First-principles data

Formula & Symmetry & Functional & Remark & Calculated band gap [eV] & observed \\
\hline
trigonal Ba$_{8}$O$_{24}$Ru$_{7}$ & #164 & DFT-r2SCAN & - & 0.5 & - \\
monoclinic O$_{3}$RaSi & #15 & DFT-HSE06 & - & 5.8 & - \\
Gd8Ti7O24 & P-1 & DFT-HSE06 & - & 0.8 & - \\
BaDyCuSe3 & Cmcm & DFT-HSE06 & 4f levels left out & 1.7 & - \\
cubic Co$_{3}$Si$_{7}$ & #229 & DFT-r2SCAN & - & 0.3 & - \\
trigonal AlSSi$_{2}$ & #164 & DFT-HSE06 & - & 1.3 & - \\
triclinic F$_{42}$S$_{3}$Sb$_{16}$ & #1 & r2SCAN+rVV10 & - & 3.4 & - \\
orthorhombic Ba$_{3}$Ni$_{2}$O$_{9}$Pt & #62 & r2SCAN+U & - & 1.4 & - \\
tetragonal BeCdS$_{2}$ & #122 & DFT-HSE06 & - & 3.5 & - \\
Li2CaTiO4 & I-42m & DFT-HSE06 & - & 6.2 & - \\
Co4P3S & Pm & DFT-HSE06 & - & 0.0 & - \\
Ni6ZnGa3 & P21/m & DFT-r2SCAN & - & 0.0 & - \\
ScRhO3 & Ibca & DFT-r2SCAN & - & 0.7 & - \\
tetragonal Bi$_{32}$Cu$_{24}$EuLa$_{22}$Th & #82 & r2SCAN+rVV10 & - & 0.1 & - \\
tetragonal Se$_{2}$SrTe & #113 & DFT-HSE06 & - & 1.8 & - \\
trigonal divanadium pentoxide & #164 & GW (G₀W₀@r2SCAN) & - & 4.0 & V2O5 (layered bulk V2O5, Pmmn): optical gap = 2.35 eV (optical measurement from earlier literature) \\
W3MoC4 & Imm2 & DFT-r2SCAN & - & 0.0 & - \\
Zn4PS2Br & Pc & DFT-HSE06 & - & 3.1 & - \\
orthorhombic BiGe$_{2}$Pd$_{6}$ & #62 & r2SCAN+rVV10 & - & 0.0 & - \\
hexagonal Al$_{2}$Ba$_{7}$O$_{19}$Sc$_{6}$ & #194 & DFT-HSE06 & - & 3.8 & - \\
cubic In$_{2}$IrLi & #225 & DFT-HSE06 & - & 0.0 & - \\
orthorhombic SiTi$_{2}$ & #70 & DFT-r2SCAN & - & 0.0 & - \\
Sr5LaAlHf3Ge2O18 & Cm & DFT-HSE06 & - & 6.4 & - \\
rhombohedral BiLiSe$_{2}$ & #166 & G0W0 with spin-orbit coupling & - & 1.0 & - \\